Formula & Symmetry & Case & Functional & Volume [Å³/atom] & measured \\
\hline
YLuO3 & P3m1 & - & SevenNet-l3i5+D3(BJ) (machine-learned potential) & 13.0 & - \\
CuAu-ordered In0.5Ga0.5Sb & - & - & r2SCAN & 32.0 & - \\
GaP & - & - & PBEsol & 20.1 & volume 20.24 Å³/atom (diffraction) \\
LiCuS2 & Pnnm, orthorhombic & -3% (010) biaxial strain & vdW-DF2 & 17.9 & - \\
CsSb2Se4 & P-1, triclinic & +2% (001) biaxial strain & MACE-MPA-0+D3(BJ) (machine-learned potential) & 31.2 & - \\
MgCd2PAs & P3m1 & - & PBE & 22.0 & - \\
ordered Nb0.5Ta0.5C & P4/mmm, tetragonal & - & MACE-MPA-0 (machine-learned potential) & 11.3 & - \\
ordered GdGa0.5Al2.5 & Cmcm, orthorhombic & - & PBE+U & 20.6 & - \\
Cs2KAlI6 & Fm-3m, cubic & - & PBEsol & 43.6 & - \\
WN & P63mc, hexagonal & - & PBE & 11.9 & WN (P-6m2): volume 10.23 Å³/atom (diffraction) \\
ScTiN2 & Pmmn, orthorhombic & - & PET-OMat-S (machine-learned potential) & 10.5 & - \\
TiNb7N8 & Cmmm & - & WC & 10.5 & - \\
RhPt & R-3m, rhombohedral & - & PET-OMat-S (machine-learned potential) & 14.8 & - \\
GeSi2N4 & Pm, monoclinic & +1.5% (100) biaxial strain & PBE & 11.5 & - \\
Zr3Si3N8 & P-6, hexagonal & - & MACE-MPA-0 (machine-learned potential) & 13.5 & - \\
FeCoNi & I4mm, tetragonal & +2% (100) biaxial strain & PBE & 11.5 & - \\